First-principles data

Sr2RuSnO6 (space group P4/mmm) by hybrid DFT (HSE06) → computed energy band gap 0.00 eV
SrMg2As2O8 (space group P-3) by hybrid DFT (HSE06) → atomic volume 15.7 Å³/atom
C4H7I2NS2 (space group Cc), at 10 GPa by HSE06+D3(BJ) → electron band mass 2.10 m0
Ge2STe (space group Pmc21) by SevenNet-l3i5 (machine-learned potential) (remark: doubtful: it relaxed to a cell whose proportions differ from the given one's by over 8%) → atomic volume 27.5 Å³/atom
β-mercuric sulfide by hybrid DFT (HSE06) → atomic volume 26.0 Å³/atom [experimental value: volume 25.05 Å³/atom (diffraction)]
MoCoPt2 (space group Pmm2), spins up-up-down-down by DFT-PBEsol → density of states within about 0.4 eV of the Fermi energy 1.030 states/eV per atom, largest atomic spin magnetic moment 1.683 Bohr magnetons, energy referenced to the solution from a parallel initial spin alignment 20.51 meV per Co atom
WMo4Si3 (space group I4/mcm), +2.25% shear strain between [100] and [001] by PET-OMat-S (machine-learned potential) → E(ε) − E(0) 2.252 meV/atom, shear stress σs 2.217 GPa
PbMg2Cl6 (space group P-31m), +3.38% shear strain between [1-100] and [11-20] by DFT-PBEsol → median ħω of optical transitions 8.488 eV, E(ε) − E(0) 1.418 meV/atom, shear stress σs 0.547 GPa
MgScPt4Si2 (space group Amm2) by DFT (LDA) → density of states within about 0.2 eV of the Fermi energy 0.311 states/eV per atom
NaLi2AcP2 (space group P-3m1), -0.8% uniaxial strain along [0001] by HSE12 → computed energy band gap 1.69 eV
TaPt4Se8Te2 (space group P3m1) by rVV10 → mass density 8.765 g/cc, average nearest-neighbor distance 2.614 angstrom, lattice constant a 3.822 angstrom, length of lattice vector c 27.67 angstrom, mean Ta-site bond distance (CN = 6) 2.767 angstrom
ordered In0.2Al0.8As0.8Sb0.2 (space group I-4m2), at 8 GPa by DFT (r2SCAN) → computed energy band gap 1.37 eV
Pb3STe2 (space group Immm), +3% biaxial strain in the (010) plane by hybrid DFT (HSE06) → lattice constant a 4.590 angstrom, unit-cell edge length b 6.344 angstrom, length of lattice vector c 13.85 angstrom, mass density 7.483 g/cc, average nearest-neighbor distance 3.137 angstrom, shortest Pb–neighbor distance in the first coordination shell 3.093 angstrom
Ga3In4As4Sb3 (space group R3m) by SOGGA11 → enthalpy of formation -0.09 eV/atom
SrRuCoO6 (space group P-31m) by hybrid DFT (HSE06) → net spin moment 0.18 μB/atom
SrMgLa2O5 (space group Immm) by DFT-PBEsol → atomic volume 14.8 Å³/atom
UPd2Si2 (space group I4/mmm) by AM05+SOC → density of states within about 0.4 eV of the Fermi energy 1.377 states/eV per atom, largest atomic spin magnetic moment 1.546 Bohr magnetons, maximum absolute site-resolved orbital moment m_orb 2.423 Bohr magnetons [experimental value: ordered moment 2.3 μB (for U)]
TaNiB (space group Cmcm), at 8 GPa by hybrid DFT (HSE06) → density of states within about 0.2 eV of the Fermi energy 0.231 states/eV per atom
YAlTa2O8 (space group I-4) by hybrid DFT (HSE06) → computed energy band gap 5.00 eV
lithium niobite (space group P63/mmc), -1.2% uniaxial strain along [11-20] by hybrid DFT (HSE06) → lattice constant a 2.888 angstrom, length of lattice vector c 10.43 angstrom, mass density 5.859 g/cc, average nearest-neighbor distance 2.100 angstrom, shortest O–neighbor distance in the first coordination shell 2.095 angstrom, d_max from O to its first coordination shell 2.127 angstrom [experimental value: unstrained LiNbO2 (P63/mmc): a = 2.921, c = 10.459 Å (diffraction)]
Ag8Cd (space group I4/mmm) by DFT (r2SCAN) → atomic volume 17.6 Å³/atom
AgCu8 (space group I4/mmm) by PET-OMat-S (machine-learned potential) (remark: without LO-TO splitting) → top zone-centre optical mode 242 1/cm
Sr3Ga3Ge2TaO14 (space group P321), +3% biaxial strain in the (0001) plane, other dimensions held by hybrid DFT (HSE06) → electron band mass 0.41 m0
Rh2NiAgAl4 (space group Amm2), at 10 GPa by OFR2 → density of states within about 0.2 eV of the Fermi energy 0.399 states/eV per atom